* CuTi<sub>3</sub> [#223]: GGA-PBEsol volume 15 Å³/atom; vs measured: CuTi3 (P4/mmm): volume 15.53 Å³/atom (diffraction)
* BaO<sub>6</sub>SrTaTl [#216]: HSEsol (remark: doubtful) hole mass (harmonic mean over directions) 0.567 m_e
* Ag<sub>2</sub>HfPt [#139]: MACE-MPA-0 (machine-learned potential) elastic constant C44 60.32 GPa, Poisson's ratio (Hill average) 0.348, longitudinal speed of sound in a polycrystal 3.980 km/s, transverse speed of sound in a polycrystal 1.921 km/s, elastic Debye temperature 248.0 K
* Pb<sub>3</sub>S<sub>4</sub>Zn [#123]: HISS volume 25 Å³/atom